{"compound": "trirutile NiTa2O6", "method": "HSE12", "mean atomic volume [Å³/atom]": 11.3, "measured": "volume = 11.33 Å³/atom (diffraction)"}
{"compound": "NbMo2", "space_group": "Cmcm", "system": "at 2 GPa", "method": "HISS+SOC", "mean atomic volume [Å³/atom]": 16.0}
{"compound": "HfSnO4", "space_group": "P2_1/m", "method": "DFT-PBEsol", "mean atomic volume [Å³/atom]": 20.3}
{"compound": "Zn3IrAu2", "space_group": "P4/mmm", "method": "r²SCAN+D3(BJ)-ATM", "mean atomic volume [Å³/atom]": 14.8}
{"compound": "H2Hg2O3", "space_group": "P-3m1", "method": "r²SCAN+D3(BJ)", "mean atomic volume [Å³/atom]": 11.8}
{"compound": "Sn3Ge11", "space_group": "R3m", "method": "DFT-PBEsol", "mean atomic volume [Å³/atom]": 25.3}
{"compound": "ZnZrF6", "space_group": "R-3", "system": "uniaxially strained by +0.8% along [0001]", "method": "DFT (r2SCAN)", "mean atomic volume [Å³/atom]": 16.3}
{"compound": "GaAlBP3", "space_group": "P3m1", "system": "+0.75% (0001) biaxial strain", "method": "DFT (r2SCAN)", "mean atomic volume [Å³/atom]": 17.7}
{"compound": "Hf3SeS2", "space_group": "Cmcm", "method": "SOGGA11", "mean atomic volume [Å³/atom]": 18.0}
{"compound": "BaZnAsH", "space_group": "P3m1", "method": "rSCAN", "mean atomic volume [Å³/atom]": 20.7}
{"compound": "LuS2", "space_group": "C2/m", "method": "MACE-MPA-0+D3(BJ) (machine-learned potential)", "mean atomic volume [Å³/atom]": 21.1}
{"compound": "LaMo2Ga2C", "space_group": "P4/mmm", "method": "hybrid DFT (HSE06)", "mean atomic volume [Å³/atom]": 17.1}